Calculations on Pd₂AlSi (P2₁/c) with PET-MAD-S 1.6 (machine-learned potential) yield an E_form of -0.67 eV/atom.

Calculations on A15 Nb₃Si (Pm-3n) (+2.4% biaxial strain in the (111) plane) with vdW-DF2 yield a DOS near E_F (about ±0.2 eV) of 1.326 states/eV per atom.

With PBEsol, we obtain for ordered Al₂Sn₀.₅Si₀.₅Se (I-4) an E_form of -0.22 eV/atom.

Calculations on Hf₂N₂Se (P6₃/mmc) with DD-PBE0 yield a calculated min. direct gap of 2.516 eV.

Calculations on Ir₃Te₄ (R-3m) (-1.6% biaxial strain in the (11-20) plane) with PBEsol yield a DOS near E_F (about ±0.2 eV) of 0.793 states/eV per atom, an energy relative to the unstrained structure of 4.324 meV/atom and an avg. in-plane stress (+ = tension) of -2.038 GPa.

Calculations on LuAlH6 (R-3m) (at 2 GPa) with PBEsol yield a CBM effective mass of 0.26 m₀.

Calculations on C₃H₉IPb (P2₁/m) with rVV10 (remark: doubtful) yield a directionally averaged hole effective mass (harmonic mean) of 3.292 m₀.

Calculations on ordered Mg₀.₃₇₅Zn₀.₆₂₅S (R3m) with PBEsol yield a cell volume per atom of 20.4 Å³ per atom.

Calculations on TiAl2 (Cmmm) (+0.75% biaxial strain in the (100) plane) with EAM (force field) yield a cell volume per atom of 17.2 Å³ per atom. Measurements on unstrained TiAl2 (Cmmm) find a volume of 16.09 Å³/atom (diffraction).

Calculations on ordered NaTaSe₁.₅S₀.₅ (P3m1) (+1% biaxial strain in the (0001) plane) with MGGAC yield a CBM effective mass of 0.54 m₀.

Calculations on YMnFeSi2 (F222) (F222 order) with PBEsol yield an E_form of -0.70 eV/atom.

With rVV10, we obtain for C₂H₆Zn (P2₁/c) (at 0.5 GPa) (remark: doubtful) a directionally averaged hole effective mass (harmonic mean) of 1.879 m₀.

With r²SCAN+rVV10, we obtain for Rb₃MnCl₅ (I4/mcm) a net magnetic moment μ of 0.56 Bohr magnetons per atom.

Calculations on Au₂CoSn (F-43m) with SevenNet-0 (machine-learned potential) yield an E_form of 0.15 eV/atom.

Calculations on CrGa (Pm-3m) (+0.8% uniaxial strain along [111]) with MACE-MPA-0 (machine-learned potential) yield a cell volume per atom of 14.6 Å³ per atom. Measurements on unstrained CrGa (R-3m) find a volume of 13.78 Å³/atom (diffraction).

Calculations on HfNb₂In (P4/mmm) with PET-OMat-S (machine-learned potential) yield an E_form of -0.04 eV/atom.